DFT results

Within DFT (PBEsol), NbRuIrCo (Pmmm) (at 3 GPa) is found to have a lowest optical phonon frequency at Γ (imaginary shown as negative) of 149.1 cm-1. Zr₂PdAl₃ (R3̄m, #166) was studied in DFT (PBEsol), where its C33 equals 245.4 GPa, its C44 equals 69.34 GPa, its polycrystalline Poisson's ratio ν (Hill average) equals 0.259, its polycrystalline longitudinal elastic wave velocity v_l equals 6.288 km/s, its speed of sound (shear waves, polycrystal) equals 3.588 km/s and its elastic Debye temperature θ_D equals 461.4 K. SrTiCl₆ (R3̄m, #166) was studied in PET-MAD-S 1.6 (machine-learned potential), where its formation energy per atom equals -2.15 eV per atom. Within hybrid DFT (HSE06), ordered NaIn₀.₅Ga₀.₅H₂ (Amm2, #38) (uniaxial [001] strain of +0.8%) is found to have an atomic volume of 16.6 Å³/atom. W₂IrNi (Pmm2, #25) (+3% [100] uniaxial strain, lateral dimensions fixed) was studied in hybrid DFT (HSE06), where its DOS within ~0.2 eV of E_F equals 0.486 states/eV per atom, its average Fermi velocity equals 5.283 10⁵ m/s, its energy relative to the unstrained structure equals 21.25 meV/atom and its σ (uniaxial, tension positive) equals 15.54 GPa. alpha-SnS (Pnma) (-2.25% uniaxial strain along [010], other dimensions held) was studied in DFT-LDA (remark: doubtful: it relaxed to a cell whose proportions differ from the given one's by over 8%; without LO-TO splitting), where its highest phonon wavenumber at q = 0 (without LO–TO splitting) equals 271 cm-1. Within DFT (r2SCAN), Ta₂NbWRu₂ (Cmmm, #65) is found to have a cell length a of 4.464 Å, a b of 13.56 Å, a c-axis lattice parameter of 3.187 Å, a calculated density of 14.48 g cm⁻³, a mean distance to the closest neighbouring atom of 2.741 Å and a shortest Ru nearest-neighbour distance of 2.740 Å. Ca2Mg3Au (R-3m) was studied in DFT (PBEsol), where its formation energy per atom equals -0.32 eV per atom. MgBi2Te4 (R-3m) was studied in HSE06+D3(BJ), where its theoretical band gap equals 0.92 eV. Within GW (G₀W₀@HSE06), Cd₃Sn₃Se₅Te (P3m1, #156) is found to have a theoretical E_g (direct) of 1.637 eV. Cs3TlF4 (R3m) was studied in optB88-vdW, where its elastic Debye temperature θ_D equals 153.9 K. Within HISS, MnFeB₂ (Amm2, #38) ((001) biaxial strain, ε = +4.5%) is found to have a total magnetic moment per atom of 1.46 Bohr magnetons per atom. Experiment gives unstrained MnFeB2 (alloy, Pnma) a saturation moment per atom of 0.6816 μB (magnetometry). Within DFT (r2SCAN), ScInCaSe₃ (Cmcm, #63) is found to have an average electron effective mass of 0.63 m0. Within hybrid DFT (HSE06), HfTiOS (P6₃mc, #186) is found to have a formation energy per atom of -1.76 eV per atom. Within N12, ordered Ba₀.₅Sr₁.₅Ag₂Se₃ (Cm, #8) is found to have an energy relative to the composition-weighted average of Ba₂Ag₂Se₃ and Sr₂Ag₂Se₃ in their C2/m forms of -6.116 meV/atom. Within DFT (PBEsol), AgAl₄ (R3̄m, #166) (uniaxial [112̄0] strain of -1%) is found to have a lowest optical phonon frequency at Γ (imaginary shown as negative) of 73.59 cm-1. Y₂HfP₃ (I4/mmm, #139) was studied in hybrid DFT (HSE06), where its formation energy per atom equals -1.67 eV per atom. Within PET-OMat-S (machine-learned potential), monoclinic Ba₂BiTaO₆ (uniaxial [001] strain of +1%) is found to have an energy relative to the unstrained structure of 0.765 meV/atom and a σ (uniaxial, tension positive) of 1.530 GPa. Ta₂NbB₆ (P6/mmm, #191) was studied in mBEEF, where its formation energy per atom equals -0.63 eV per atom. Within DFT (r2SCAN), Cd₄Co (I4/m, #87) (+2.25% biaxial strain parallel to (001), zero out-of-plane strain) (remark: doubtful; without LO-TO splitting) is found to have a highest phonon wavenumber at q = 0 (without LO–TO splitting) of 214 cm-1. ZrScInAl (I4/mmm) was studied in vdW-DF3-opt2, where its DOS within ~0.2 eV of E_F equals 0.856 states/eV per atom. CsCa₄P₂As (P4/mmm, #123) was studied in MACE-MPA-0 (machine-learned potential), where its bulk modulus equals 21 GPa. Within DFT (r2SCAN), Cs2CaCd2Se4 (C2/m) (-2% biaxial strain in the (010) plane) is found to have a theoretical band gap of 1.97 eV. Within DFT (r2SCAN), LaPd₂Al (R3̄m, #166) is found to have an atomic volume of 20.9 Å³/atom.